RbPb2MoF8 (P2/m) by HSE06 => calculated min. direct gap 3.49 eV
K2BiIO6 (Fm-3m) by HSE06 => calculated min. direct gap 3.19 eV, calculated E$_g$^SOC 1.95 eV, calculated lowest direct energy gap with spin–orbit effects 3.03 eV
triclinic CsPb$_2$GaF$_8$ (P$\bar{1}$) by r2SCAN => calculated min. direct gap 4.91 eV, calculated E$_g$^SOC 4.56 eV
SrGaO2Cl (C2/m) by HSE06 => calculated min. direct gap 5.52 eV, calculated E$_g$^SOC 5.10 eV
monoclinic copper(II) tungstate (P2$_1$/c) by HSE06 => calculated min. direct gap 2.22 eV, calculated E$_g$^SOC 2.21 eV [experiment: CuWO4 (P-1): band gap = 2.25 eV]
orthorhombic KLiGeO$_3$ (Cmcm) by HSE06 => calculated min. direct gap 5.42 eV, calculated E$_g$^SOC 5.38 eV
Mg3ZnO4 (Cmmm) by GW (G0W0 from r2SCAN) => calculated min. direct gap 6.46 eV, renormalisation factor Z at the valence-band maximum 0.80, CBM quasiparticle weight Z 0.85, calculated E$_g$^SOC 6.41 eV, calculated lowest direct energy gap with spin–orbit effects 6.46 eV
monoclinic NaScCr$_2$O$_8$·2H$_2$O (C2/c) by HSE06 => calculated min. direct gap 4.20 eV, calculated E$_g$^SOC 4.19 eV
tetragonal SrGa$_2$Te$_4$ (I4/m) by HSE06 => calculated min. direct gap 1.81 eV, calculated E$_g$^SOC 0.85 eV, calculated lowest direct energy gap with spin–orbit effects 1.79 eV [experiment: SrGa2Te4 (I4/mcm): band gap = 0.93 eV (powder, 295 K, diffuse reflectance)]
trigonal Ba$_3$NiSb$_2$O$_9$ (P$\bar{3}$m1) by HSE06 => calculated min. direct gap 2.15 eV, calculated E$_g$^SOC 2.08 eV
cubic Hg$_2$Zn$_2$OF$_6$ (Fd$\bar{3}$m) by HSE06 => calculated min. direct gap 2.57 eV, calculated E$_g$^SOC 2.34 eV, calculated lowest direct energy gap with spin–orbit effects 2.34 eV
PbCrAsO6 (P312) by r2SCAN+U => calculated min. direct gap 0.24 eV, calculated E$_g$^SOC 0.21 eV
orthorhombic C$_3$H$_{10}$N$_2$TeZn (Pbcm) by HSE06 => calculated min. direct gap 4.33 eV, calculated E$_g$^SOC 4.19 eV, calculated lowest direct energy gap with spin–orbit effects 4.19 eV
triclinic Ba$_2$CuFe$_2$F$_{14}$ (P$\bar{1}$) by r2SCAN+U => calculated min. direct gap 0.62 eV
tetragonal CsRbPbBr$_4$ (I4mm) by r2SCAN+rVV10 => calculated min. direct gap 2.48 eV, calculated E$_g$^SOC 1.60 eV
trigonal SrMgHgF$_6$ (P$\bar{3}$1c) by HSE06 => calculated min. direct gap 5.16 eV, calculated E$_g$^SOC 5.01 eV, calculated lowest direct energy gap with spin–orbit effects 5.01 eV
rhombohedral TlYBi$_2$O$_6$ (R3) by HSE06 => calculated min. direct gap 3.81 eV, calculated E$_g$^SOC 3.50 eV, calculated lowest direct energy gap with spin–orbit effects 3.63 eV
monoclinic AgBi$_3$O$_6$ (P2/m) by HSE06 => calculated min. direct gap 1.65 eV, calculated E$_g$^SOC 1.48 eV, calculated lowest direct energy gap with spin–orbit effects 1.61 eV
monoclinic KMnGeF$_5$ (C2/c) by HSE06 => calculated min. direct gap 4.85 eV
orthorhombic LiYPaSe$_4$ (Imma) by HSE06 => calculated min. direct gap 1.98 eV
tetragonal Rb$_2$TlSbO$_4$ (I$\bar{4}$) by HSE06 => calculated min. direct gap 3.88 eV, calculated E$_g$^SOC 3.57 eV, calculated lowest direct energy gap with spin–orbit effects 3.76 eV
monoclinic K$_2$SrV$_3$F$_{12}$ (C2/m) by HSE06 => calculated min. direct gap 0.93 eV
monoclinic Ba$_3$OS$_2$ (C2/c) by HSE06 => calculated min. direct gap 3.87 eV, calculated E$_g$^SOC 3.85 eV
monoclinic Cs$_3$Pm$_2$SmTe$_6$ (C2/m) by HSE06 (remark: 4f levels left out) => calculated min. direct gap 2.44 eV, calculated E$_g$^SOC 1.58 eV, calculated lowest direct energy gap with spin–orbit effects 2.31 eV